DFT results

Compound	Symmetry	Case	Functional	Remark	Result	experiment
CaCuF$_5$	#15	-	DFT-r2SCAN	-	elongation of the equilibrium shape 1.13; flatness of the equilibrium shape 1.31; share of the equilibrium shape on its main form of face 54 %; mean surface energy of the equilibrium shape 0.533 J/m²; formation energy of a 5 nm particle -2.697 eV per atom; sphericity of the equilibrium shape 0.87	-
LaAsO$_3$	#11	-	r²SCAN+rVV10	-	formation energy -2.72 eV per atom	-
SrCu6Ga6	Immm	-	DFT-r2SCAN	-	bulk modulus 101 GPa	-
Zr3N4	Pnma	no spin	DFT-r2SCAN	-	density 6.62 g/cm³; cohesive energy 6.91 eV/atom	Zr3N4 (phase not stated): density = 5.9 g/cm³
Ag$_{16}$Cd$_7$PdGe$_8$Te$_8$Se$_{24}$	#8	-	r²SCAN+rVV10	-	formation energy -0.27 eV per atom	-
Nb$_{15}$SnC$_8$	#8	-	DFT-r2SCAN	-	volume 14.2 Å³ per atom	-
Ag4(SO4)Te	P213	(111) surface	DFT-r2SCAN	may be polar	surface energy 0.50 J/m²	-
Pd4CuGaP	P4/mmm	-	DFT-r2SCAN	-	density 9.74 g/cm³; energy above competing phases 23 meV/atom; cohesive energy 4.27 eV/atom; states at Fermi level 0.35 per eV per atom	-
BaCu$_2$Al$_3$(110)	#63	-	the study of adsorption in HSE06+D4 (starting from r²SCAN+rVV10's structures)	-	adsorption energy of H by HSE06+D4 -0.54 eV	-
cubic N2O4	Im-3	-	DFT-HSE06	-	calculated band gap 4.41 eV	-
pyrochlore-type Sc$_2$Si$_2$O$_7$	-	Al$_{Si}$	the study of a defect (r²SCAN, along one configuration coordinate)	-	width of the defect's emission band at half its height, at 300 K 0.72 eV; defect's Huang-Rhys factor 17.2	-
Mg(NO$_3$)$_2$	#205	-	DFT-r2SCAN	-	formation energy -0.94 eV per atom	formation enthalpy = -790.7 kJ/mol (298 K)
MgIn2S4	Imma	(211) surface	DFT (LDA)	-	surface energy 0.66 J/m²	-
chalcopyrite-type CuPN$_2$	-	-	DFT-r2SCAN	-	density 5.33 g/cm³; energy above competing phases 11 meV/atom; cohesive energy 4.48 eV/atom	-
Li2PdF6	P42/mnm	-	r²SCAN+rVV10	-	net magnetic moment 0.00 μB per atom	-
spinel MgSc$_2$Se$_4$	-	-	r²SCAN+rVV10	-	bulk modulus 65 GPa	-
Ca4Zr3O10	Pbca	-	DFT-HSE06	-	calculated least direct gap 5.73 eV; calculated band gap with spin-orbit coupling 5.68 eV	-
PdTe	#84	-	r²SCAN+rVV10	-	net magnetic moment 0.00 μB per atom	-
Sc2TeS2	Immm	-	DFT-HSE06	-	volume 25.1 Å³ per atom	-
Ag$_2$MgGeO$_4$	#82	H$_{i}$	r²SCAN, against HSE06's band edges	-	formation energy of interstitial H⁺ at the valence-band top -1.01 eV	-
In$_2$GaN$_3$	#36	-	DFT-HSE06	-	calculated least direct gap 1.35 eV	-
Sc$_2$Se$_2$S	#12	-	DFT-r2SCAN	-	shear modulus 38 GPa; Young's modulus 94 GPa	-
Ti$_4$MoIr$_3$(314)	#139	-	DFT-r2SCAN	-	work function 3.89 eV	-
Mn$_2$CoAl	#216	-	DFT-r2SCAN	-	volume 12.4 Å³ per atom	-
KCdAsO4	Pnma	-	a hybrid's calculation of manganese's light (HSE06 ΔSCF on r²SCAN+U's structure, scaled to measurement)	-	energy of Mn²⁺'s emission 1.945 eV	-
Fe$_2$Co$_2$Ge	#166	-	DFT-r2SCAN	-	volume 11.5 Å³ per atom	-
Li3Cu4Si2	P-3m1	-	DFT-r2SCAN	-	density 5.17 g/cm³; energy above competing phases 19 meV/atom; cohesive energy 3.51 eV/atom; states at Fermi level 0.26 per eV per atom	-
shandite-type Co$_3$InSnS$_2$	-	-	r²SCAN+rVV10	-	volume 15.2 Å³ per atom	-
orthorhombic IrSi(011)	-	-	r²SCAN+rVV10	-	work function 4.86 eV	IrSi (Pnma): work function = 5.08 eV (photoemission in UHV)
Cd$_{15}$NiO$_{16}$	#229	-	DFT-HSE06	-	calculated band gap 0.92 eV	-
Ba$_{15}$MgO$_4$F$_{24}$	#8	-	PBE0	-	net magnetic moment 0.00 μB per atom	-
Ni$_3$Pt$_7$(11-2)	#12	-	DFT-r2SCAN	-	surface energy 1.69 J/m²	-